crystal & symmetry & case & measured & functional & remark & result \\
\hline
FeTe$_2$O$_5$Br & P2$_1$/c, monoclinic & - & - & r2SCAN+U+rVV10 & - & formation energy -1.22 eV/atom \\
tetragonal NaBH$_4$ & P4$_2$/nmc, tetragonal & - & - & r2SCAN+D4 & - & isotropic shear modulus 13.1 GPa; isotropic Young's modulus 32.9 GPa; isotropic Poisson's ratio 0.259 \\
hexagonal LaBr$_3$ & - & on the r2SCAN+rVV10 structure & band gap 5.9 eV & LC-ωPBE & - & theoretical band gap 9.70 eV \\
K3B6O10Br & R3m & - & - & GGA-PBEsol & - & formation energy -2.42 eV/atom \\
β-MnS & F-43m, cubic & - & formation enthalpy -47.6 kcal/mol, or -1.03 eV/atom (β, sphalerite, 298 K) & OFR2 & - & formation energy -0.76 eV/atom \\
CsGeB$_3$O$_7$ & Pna2$_1$, orthorhombic & - & volume 13.69 Å³/atom (293 K, diffraction) & rev-vdW-DF2 & - & volume 13.7 Å³/atom \\
t-Na$_3$PS$_4$ & - & - & band gap 4.05 eV (powder, UV-vis diffuse reflectance) & r2SCANh & - & theoretical band gap 3.37 eV \\
VCl$_3$ & R-3, rhombohedral & - & volume 22.62 Å³/atom (diffraction) & revPBE & it relaxed far from the starting structure & volume 34.5 Å³/atom \\
PdCrO$_2$ & R-3m, rhombohedral & - & - & PBEsol, Reuss's bound, as under hydrostatic pressure & - & bulk modulus 164 GPa \\
Zn3In2S6 & P3m1 & - & a = 3.87, c = 18.9 Å (X-ray diffraction) & rev-vdW-DF2 & - & lattice constant a 3.880 Å; lattice constant c 18.319 Å \\
spinel MnFe$_2$O$_4$ & - & - & - & r2SCAN+U & - & elastic constant C33 229 GPa; elastic constant C44 84.8 GPa; elastic constant C66 84.8 GPa \\
Rh$_2$VSn & I4/mmm, tetragonal & - & - & BLYP & - & formation energy -0.28 eV/atom \\